1. TiSiO4 (I-4): rSCAN calculated Eg^dir 4.738 eV
2. CdTeO4 (F-43m), at 1.5 GPa: PBE0 calculated Eg^dir 4.333 eV
3. MoHfO4 (Cmmm): LAK net magnetization 0.33 Bohr magnetons per atom
4. Ga2In2N3F3 (R3): PBE (remark: doubtful: it includes the strain energy of another functional's geometry) heat of formation -1.10 eV per atom
5. Cu2CsBr3 (Cmcm): PBEsol crystal density 4.763 g/cm³, nearest-neighbor distance averaged over all atoms 2.626 Å, lattice constant a 10.40 Å, b-axis lattice constant 12.76 Å, c-axis length 5.249 Å, average distance from the Br site to the atoms in its nearest-neighbour shell 2.480 Å; vs experimental value: a = 9.871, b = 12.348, c = 5.813 Å (diffraction, on the paper's own axes)
6. SnGe6Pb (Pm): LAK (remark: doubtful: it includes the strain energy of another functional's geometry) heat of formation 0.12 eV per atom
7. PdPtCo2 (Cmmm), spins alternating (010) planes: PBE crystal density 13.02 g/cm³, nearest-neighbor distance averaged over all atoms 2.645 Å
8. Nb2O5 (Cmmm), +1% uniaxial strain along [001]: PBEsol directionally averaged hole effective mass (harmonic mean) 2.074 m0, strain energy per atom 2.687 meV/atom, uniaxial normal stress (compression negative) 6.201 GPa
9. SnSi2O6 (C2), -1.6% biaxial strain in the (001) plane: PBEsol lattice constant a 9.051 Å, b-axis lattice constant 4.792 Å, c-axis length 5.724 Å, crystal density 3.624 g/cm³, nearest-neighbor distance averaged over all atoms 1.662 Å, shortest Si–neighbor distance in the first coordination shell 1.623 Å
10. ZrWS4, 2D sheet, +1% uniaxial strain in its plane, at right angles to a shortest lattice vector, other dimensions held: GFN1-xTB (tight binding) calculated band gap Eg 0.34 eV
11. WHfS3Se (P3m1), on the lattice of WTiS3Se: rev-vdW-DF2 nearest-neighbor distance averaged over all atoms 2.480 Å, average Hf-site bond length (6 nearest neighbors) 2.486 Å
12. InGaSb2 (R-3m): PBEsol bulk modulus 60 GPa
13. rammelsbergite (NiAs2) (Pnnm): PBE crystal density 6.910 g/cm³, nearest-neighbor distance averaged over all atoms 2.366 Å, lattice constant a 4.794 Å, b-axis lattice constant 5.831 Å, c-axis length 3.585 Å, average Ni-site bond length (6 nearest neighbors) 2.393 Å; vs experimental value: density = 7.091 g/cm³ (rammelsbergite, 300 K), a = 4.758, b = 5.795, c = 3.545 Å (powder, on the paper's own axes)
14. CsLaZr2O6 (Amm2), -3% uniaxial strain along [010]: PBE average volume per atom 14.7 Å³ per atom
15. stannite Cu2HgSiTe4 (I-42m), -3.6% biaxial strain in the (001) plane, other dimensions held: PBEsol lowest ω_opt(Γ) (< 0 if imaginary) 27.77 cm-1
16. Li2TaNbO6 (R3): HSE06@PBE calculated band gap Eg 5.46 eV
17. AuIrMn3Mo3 (Pm): PET-OMat-S (machine-learned potential) average volume per atom 13.8 Å³ per atom
18. ordered Hf0.5Ti0.5Se2 (P-3m1): PBE+D3(BJ) heat of formation -1.21 eV per atom
19. Nb3CN2 (C2/m): PBEsol heat of formation -1.03 eV per atom
20. Ga3AlN2P2 (P3m1), +2.4% biaxial strain in the (0001) plane, other dimensions held: PBEsol nearest-neighbor distance averaged over all atoms 2.073 Å, shortest Ga–neighbor distance in the first coordination shell 1.961 Å, maximum distance from Ga to its first-shell neighbors 2.374 Å
21. Zr4Hf2C3N3 (Cm): MACE-MPA-0 (machine-learned potential) average volume per atom 12.4 Å³ per atom
22. Zn4Ca7BaS12 (Pm): PET-OMat-S (machine-learned potential) average volume per atom 22.3 Å³ per atom
23. ScInGa2O6 (R3), +0.8% biaxial strain in the (0001) plane: PBE ε(0) 18.4
24. Ti2Ba3O7 (Fmm2): PBEsol heat of formation -3.19 eV per atom